Task: estimate the HSE06 hybrid DFT result for a neutral Te vacancy defect (Vac(Te)) (site 3 of 3) in copper germanium telluride (No. 43) (24-atom cell, from the pure elements) (remark: doubtful: it includes the strain energy of another functional's geometry).
Answer: ΔEf 1.84 eV

Q: What does r2SCAN meta-GGA give for a substitutional N impurity at the O site (N(O)) in Be2FrBO3F2 (No. 155) (1 in 12)?
A: The a-axis length is 4.479 Å, the lattice constant c is 22.02 Å, the mean dopant–nearest-neighbour distance is 1.444 Å and the change in cell volume per atom is 0.458 %.

Task: estimate the DFT (PBEsol) result for a neutral Ge vacancy defect (Vac(Ge)) (next to 2 Ge and 2 Si) in SiGe (No. 146) (32-atom cell, Ge-rich).
Answer: ΔEf 1.29 eV

Task: estimate the evGW@r2SCAN result for chalcopyrite magnesium silicon diphosphide (No. 122).
Answer: computed maximum bandgap in the neighbourhood of the Fermi energy 2.069 eV and computed energy of the lowest unoccupied state relative to the highest occupied state 2.069 eV
As measured, it has a band gap of 2.34 eV (chalcopyrite, UV-vis-NIR transmittance).